With PBEsol, we obtain for Rh3Ni5 (I-4m2) a density of states within about 0.2 eV of the Fermi energy of 1.696 states/eV per atom, a spin polarisation of the electronic states near the Fermi level of -24.47 % and a largest local spin magnetic moment μ$_{spin}$ of 0.598 μB. With LDA, we obtain for SrBiSeS (No. 160) a density of states within about 0.2 eV of the Fermi energy of 0.531 states/eV per atom and a Fermi-surface average of v$_F$ of 4.252 10⁵ m/s. Calculations on MoPt$_2$ (No. 71) (at p = 8 GPa) with r²SCAN yield a density of states within about 0.2 eV of the Fermi energy of 0.570 states/eV per atom and a Fermi-surface average of v$_F$ of 5.731 10⁵ m/s. Calculations on Sn$_2$Te (No. 194) with LDA (VWN) (remark: doubtful) yield a density of states within about 0.2 eV of the Fermi energy of 0.610 states/eV per atom. Calculations on RuAl$_2$ (No. 225) with SCAN+rVV10 yield a density of states within about 0.2 eV of the Fermi energy of 0.381 states/eV per atom and a Fermi-surface average of v$_F$ of 8.133 10⁵ m/s. With WC, we obtain for TiTaMn$_4$ (No. 216) a density of states within about 0.2 eV of the Fermi energy of 1.299 states/eV per atom, a spin polarisation of the electronic states near the Fermi level of 20.42 % and a largest local spin magnetic moment μ$_{spin}$ of 0.803 μB. Calculations on iridium(IV) oxide (No. 136) with LDA yield a density of states within about 0.2 eV of the Fermi energy of 0.461 states/eV per atom. Calculations on Ca2LiZn3Al4 (P-4m2) with PBEsol (remark: doubtful) yield a density of states within about 0.2 eV of the Fermi energy of 0.392 states/eV per atom. Calculations on Y2MnNi4Sb3 (P-4m2) with optB88-vdW+SOC yield a density of states within about 0.2 eV of the Fermi energy of 0.627 states/eV per atom, a largest local spin magnetic moment μ$_{spin}$ of 3.322 μB and a max. abs. orbital moment on a single atom of 0.028 μB. With r²SCAN, we obtain for Ta$_3$WGe$_3$ (No. 160) (remark: doubtful) a density of states within about 0.2 eV of the Fermi energy of 0.797 states/eV per atom. With rMS-RPBEl, we obtain for δ-Al3Ni2 (P-3m1) (+2.25% shear strain between [1-100] and [0001]) a density of states within about 0.2 eV of the Fermi energy of 0.262 states/eV per atom, an energy difference ΔE with respect to the unstrained lattice of 1.927 meV per atom and a tangential stress of 2.057 GPa. Calculations on Hf$_3$Ge$_2$ (No. 127) (+6.75% [001]/[110] shear strain) with PBEsol yield a density of states within about 0.2 eV of the Fermi energy of 0.688 states/eV per atom, an energy difference ΔE with respect to the unstrained lattice of 29.20 meV per atom and a tangential stress of 7.476 GPa. With r²SCAN, we obtain for TaNbN$_2$ (No. 164) (under biaxial strain of +1.5% in the (11$\bar{2}$0) plane, other dimensions fixed) a density of states within about 0.2 eV of the Fermi energy of 0.252 states/eV per atom, an energy difference ΔE with respect to the unstrained lattice of 11.49 meV per atom and an average in-plane stress (tensile positive) of 11.37 GPa. Calculations on Sr$_4$In$_5$La (No. 123) with PBEsol yield a density of states within about 0.2 eV of the Fermi energy of 0.599 states/eV per atom. With TASK, we obtain for NaCl-type neptunium monoselenide a density of states within about 0.2 eV of the Fermi energy of 1.898 states/eV per atom, a Fermi-surface average of v$_F$ of 1.291 10⁵ m/s, a spin polarisation of the electronic states near the Fermi level of 87.63 % and a largest local spin magnetic moment μ$_{spin}$ of 4.321 μB. In experiments on NpSe (Fm-3m), the ordered moment is 1.3 μB (for Np). With OFR2, we obtain for V$_6$CoPd (No. 200) a density of states within about 0.2 eV of the Fermi energy of 1.305 states/eV per atom. With r²SCAN, we obtain for Pb$_3$Hg$_2$Se$_5$ (No. 166) a density of states within about 0.2 eV of the Fermi energy of 0.047 states/eV per atom. With WC, we obtain for Pt$_5$Au (No. 123) a density of states within about 0.2 eV of the Fermi energy of 1.496 states/eV per atom. Calculations on Ir$_3$Co (No. 139) (uniaxial strain ε = +1% along [001]) with HSE12s yield a density of states within about 0.2 eV of the Fermi energy of 0.435 states/eV per atom, a spin polarisation of the electronic states near the Fermi level of 1.22 % and a largest local spin magnetic moment μ$_{spin}$ of 2.550 μB. Calculations on Mo$_6$SnPb (No. 123) with LDA yield a density of states within about 0.2 eV of the Fermi energy of 1.147 states/eV per atom. Calculations on rock-salt columbium carbide (No. 225) (under biaxial strain of +1.6% in the (110) plane, other dimensions fixed) with HSE06 yield a density of states within about 0.2 eV of the Fermi energy of 0.303 states/eV per atom and a Fermi-surface average of v$_F$ of 9.874 10⁵ m/s. Calculations on TiVN2 (C2/m) (+0.75% uniaxial strain along [001]) with WC yield a density of states within about 0.2 eV of the Fermi energy of 0.369 states/eV per atom, an energy difference ΔE with respect to the unstrained lattice of 0.636 meV per atom and a uniaxial tensile stress (negative in compression) of 3.065 GPa. With r²SCAN-L, we obtain for ScPt6Ag (P4/mmm) (+1.6% biaxial strain in the (001) plane) a density of states within about 0.2 eV of the Fermi energy of 1.012 states/eV per atom, an energy difference ΔE with respect to the unstrained lattice of 5.554 meV per atom and an average in-plane stress (tensile positive) of 3.295 GPa. With LAK, we obtain for Pd$_3$Cd (No. 221) a density of states within about 0.2 eV of the Fermi energy of 0.959 states/eV per atom. Calculations on Zr$_2$FeSi$_2$ (No. 12) (under uniaxial strain of -1.5% in the [001] direction, other dimensions fixed) with LDA yield a density of states within about 0.2 eV of the Fermi energy of 0.550 states/eV per atom. Calculations on Ta$_2$WGe$_2$ (No. 127) with HSE06 yield a density of states within about 0.2 eV of the Fermi energy of 0.398 states/eV per atom, a Hill shear modulus of 113.3 GPa, a Hill Young's modulus E$_H$ of 290.7 GPa, an elastic tensor component C$_{11}$ of 373.4 GPa, an elastic tensor component C$_{12}$ of 162.2 GPa and an elastic tensor component C$_{13}$ of 163.0 GPa. With LDA+U, we obtain for Ce$_2$CN$_2$O$_2$ (No. 164) a density of states within about 0.2 eV of the Fermi energy of 2.111 states/eV per atom, a spin polarisation of the electronic states near the Fermi level of 91.50 % and a largest local spin magnetic moment μ$_{spin}$ of 0.806 μB. With r²SCAN, we obtain for SnGe$_3$ (No. 156) a density of states within about 0.2 eV of the Fermi energy of 0.159 states/eV per atom. With r²SCAN+rVV10, we obtain for TiMoSe$_2$Te$_2$ (No. 156) ((0001) in-plane biaxial strain of +0.8%) (remark: doubtful: the average over energy may be far from the value at the Fermi level itself, and can even change the other way) a density of states within about 0.2 eV of the Fermi energy of 0.248 states/eV per atom. Calculations on CGe$_2$Si$_5$ (No. 25) with PBEsol yield a density of states within about 0.2 eV of the Fermi energy of 0.077 states/eV per atom. With LDA (VWN), we obtain for Ca$_5$Au$_4$Ga (No. 123) (remark: doubtful) a density of states within about 0.2 eV of the Fermi energy of 0.696 states/eV per atom. Calculations on Ag7Cu (Fmmm) with PBEsol+D3(BJ) yield a density of states within about 0.2 eV of the Fermi energy of 0.274 states/eV per atom.